Simulation summary

With r2SCAN, we obtain for orthorhombic chromium orthovanadate (Cmcm, orthorhombic) a highest spin moment of any atom of 2.816 Bohr magnetons. Experimentally, CrVO4 (Cmcm) has an ordered moment of 2.1 μB (powder, for Cr, 4.2 K, low-resolution neutron diffraction).
With HSE06, we obtain for a Sn dopant on an As site (next to 1 Ga and 3 In) in GaInAs₂ (P3m1, trigonal) (site fraction 1/18) a highest spin moment of any atom of 0.226 Bohr magnetons.
Calculations on Cd substituting for Al (site 5 of 8) in Al8Se5S3 (P3m1) (1 in 24) with r2SCAN+D3(BJ) yield a highest spin moment of any atom of 0.077 Bohr magnetons.
With r2SCAN, we obtain for a neutral B vacancy in calcite-type InBO3 (R-3c) (40-atom cell) (remark: doubtful) a highest spin moment of any atom of 0.797 Bohr magnetons.